Calculated properties

Q: What does DFT (r2SCAN) give for Mo9Ge (P4/m)?
A: The theoretical band gap is 0.00 eV.

Q: What does hybrid DFT (HSE06) give for AgAu6Zn2Al (P4mm)?
A: The theoretical band gap is 0.00 eV.

Task: estimate the r²SCAN+rVV10 result for RhZn3Sb3 (Cmcm).
Answer: theoretical band gap 0.00 eV

Q: What does DFT (r2SCAN) give for BaAg3P (Cmcm)?
A: The theoretical band gap is 0.00 eV.

Q: What does hybrid DFT (HSE06) give for bismuth(III) phosphate (I41/a)?
A: The theoretical band gap is 5.04 eV.
In experiments on BiPO4 (P21/c), the optical gap is 3.8 eV (from a Tauc plot for an indirect gap, at an unstated temperature, by diffuse reflectance, on a powder).

Q: What does DFT (r2SCAN) give for CaCuZnMnSe4 (Pc)?
A: The theoretical band gap is 0.00 eV.

Task: estimate the hybrid DFT (HSE06) result for Zn2BeN2 (P63/mmc).
Answer: theoretical band gap 0.82 eV

Q: What does hybrid DFT (HSE06) give for Ca2Al5F19 (C2/m)?
A: The theoretical band gap is 9.35 eV.

Q: What does DFT (r2SCAN) give for CaLa2ZrSe6 (P21/c)?
A: The theoretical band gap is 1.64 eV.

Task: estimate the r²SCAN+rVV10 result for CsVSe2 (I-42d).
Answer: theoretical band gap 0.00 eV

Task: estimate the hybrid DFT (HSE06) result for AlGeSe (P-3m1).
Answer: theoretical band gap 1.14 eV

Task: estimate the DFT (r2SCAN) result for Ca3Al2F12 (Ia-3d).
Answer: theoretical band gap 8.53 eV

Task: estimate the hybrid DFT (HSE06) result for ZrTiO4 (P21/c).
Answer: theoretical band gap 4.32 eV
In experiments on ZrTiO4 (alloy, Pbcn), the band gap is 3.65 eV (diffuse reflectance at room temperature).

Q: What does r²SCAN+U give for Cu2MgMn3O8 (P4332)?
A: The theoretical band gap is 0.55 eV.

Task: estimate the DFT (r2SCAN) result for ScPdB (P-62m).
Answer: theoretical band gap 0.00 eV

Task: estimate the hybrid DFT (HSE06) result for Rh2WO6 (P42/mnm).
Answer: theoretical band gap 1.21 eV

Q: What does r²SCAN+U+rVV10 give for Sn2VO3 (P-1)?
A: The theoretical band gap is 0.00 eV.

Q: What does DD-r²SCANH with spin-orbit coupling give for Gd2S3-type yttria?
A: The theoretical band gap is 5.18 eV.
In the lab, Y2O3 (Ia-3) shows a band gap of 5.6 eV (approximate value).

Task: estimate the hybrid DFT (HSE06) result for Fe6WO12 (R-3).
Answer: theoretical band gap 3.19 eV

Q: What does hybrid DFT (HSE06) give for Fr2SrCdAt6 (I4/m)?
A: The theoretical band gap is 2.39 eV.

Task: estimate the DFT (r2SCAN) result for Sr2Ga3Si4 (P21/m).
Answer: theoretical band gap 0.00 eV

Task: estimate the DFT (r2SCAN) result for Mn3Ni24Ge5 (P4/mmm).
Answer: theoretical band gap 0.00 eV

Q: What does hybrid DFT (HSE06) give for BaSO4 (P4/nmm)?
A: The theoretical band gap is 6.51 eV.

Task: estimate the GW (G₀W₀@HSE06) result for silicon arsenide (Fd-3m) (start: HSE06).
Answer: theoretical band gap 2.96 eV
Measurements on SiAs (C2/m) find a band gap of 1.45 eV (powder, diffuse reflectance).

Q: What does hybrid DFT (HSE06) give for CuGeTe2 (I-42d)?
A: The theoretical band gap is 0.00 eV.

Task: estimate the hybrid DFT (HSE06) result for Rb2RuO4 (Pnma).
Answer: theoretical band gap 2.69 eV

Q: What does r²SCAN+rVV10 give for BiCuVO6 (P-1)?
A: The theoretical band gap is 1.55 eV.

Q: What does DFT (r2SCAN) give for LaMoGa (Pmma)?
A: The theoretical band gap is 0.00 eV.

Q: What does hybrid DFT (HSE06) give for HfZrO2 (P-6)?
A: The theoretical band gap is 0.00 eV.

Task: estimate the hybrid DFT (HSE06) result for Cs4WS5 (P213).
Answer: theoretical band gap 1.53 eV

Task: estimate the r²SCAN+U result for Mg5CoFe12O24 (Imm2).
Answer: theoretical band gap 1.47 eV

Q: What does r²SCAN+U give for Ruddlesden–Popper Sr3V2O7?
A: The theoretical band gap is 0.50 eV.